First-principles data

formula & symmetry & observed & theory & remark & formation energy from the elements [eV/atom] \\
\hline
Co2PdNi9 & P4/mmm & - & SevenNet-0 (machine-learned potential) & - & 0.06 \\
GdTlSe2 & R-3m & - & MACE-MPA-0 (machine-learned potential) & - & -1.41 \\
HfZrTa6Ge4 & Amm2 & - & PET-OMat-S (machine-learned potential) & - & -0.41 \\
CaNi2Pd2Ga6 & Amm2 & - & DFT (r2SCAN) & - & -0.51 \\
MgTl2P2 & P6_3/mmc & - & PBEsol+D3(BJ) & - & -0.05 \\
CrC2 & P6/mmm & - & DFT (PBEsol) & not the ground state & 0.90 \\
Pt5PdS12 & C2/m & - & r²SCAN+D3(BJ) & - & -0.47 \\
ZnCuHf2O6 & R3 & - & MACE-MPA-0 (machine-learned potential) & - & -2.53 \\
ScPb2TaO6 & P4/mbm & - & SevenNet-l3i5 (machine-learned potential) & - & -2.35 \\
TaCo2Al5 & I4/mmm & - & AM05 & doubtful: it includes the strain energy of another functional's geometry & -0.46 \\
Ag2ZnSiTe4 & I-4 & - & DFT (r2SCAN) & - & -0.23 \\
LaPbO2Br & I4mm & - & SevenNet-l3i5+D3(BJ) (machine-learned potential) & - & -2.37 \\
Mg2Zn2SSe3 & P-42_1m & - & DFT (r2SCAN) & - & -1.18 \\
IrNiAg2Al6 & Amm2 & - & BEEF-vdW & doubtful: it includes the strain energy of another functional's geometry & -0.25 \\
Ca2PtNi3 & R-3m & - & WC & - & -0.43 \\
In2Al3As3Sb2 & Imm2 & - & DFT (PBEsol) & - & -0.21 \\
Y2Mn3CoGa4 & P-4m2 & - & DFT (PBEsol) & not the ground state & -0.32 \\
C3H20N4Se10 & Fmm2 & - & PET-OMAD-S+D3(BJ) (machine-learned potential) & - & -0.08 \\
LiPtPd2 & P4/mmm & - & DFT (PBEsol) & - & -0.29 \\
Pt2Ni2CoRu3 & I4mm & - & SevenNet-0 (machine-learned potential) & - & 0.12 \\
LaMg5 & F-43m & - & BEEF-vdW & - & -0.03 \\
Fe2Co3Ge & C2/m & - & DFT (r2SCAN) & doubtful: it includes the strain energy of another functional's geometry & -0.08 \\
Ru4Ga & I4/m & - & DFT (PBEsol) & - & 0.02 \\
NbMnAs & P-62m & - & DFT-LDA & not the ground state; doubtful: it relaxed to a cell whose proportions differ from the given one's by over 8% & -0.49 \\
platinum ditelluride & P6_3mc & PtTe2 (P-3m1): formation enthalpy = -81 kJ/mol (powder, 298.15 K, calorimetry) & RPA@r²SCAN & - & -0.40 \\
PtCo2Ni2Al5 & R3m & - & PET-OMat-S (machine-learned potential) & - & -0.67 \\
Co2Ag3Cu3 & Amm2 & - & DFT (r2SCAN) & doubtful: it includes the strain energy of another functional's geometry & 0.25 \\
Nb4VRh5 & P4/mmm & - & GAM & - & -0.35 \\
ordered Ga0.8Al0.2Sb & Cm & - & LAK & doubtful: it includes the strain energy of another functional's geometry & -0.26 \\
Sc2CrPt9 & P4/mmm & - & PET-OMat-S (machine-learned potential) & - & -0.77 \\
AuTl & Pnma & - & hybrid DFT (HSE06) & - & 0.00 \\
SrScAgTe3 & C2/m & - & DFT (PBEsol) & - & -1.07 \\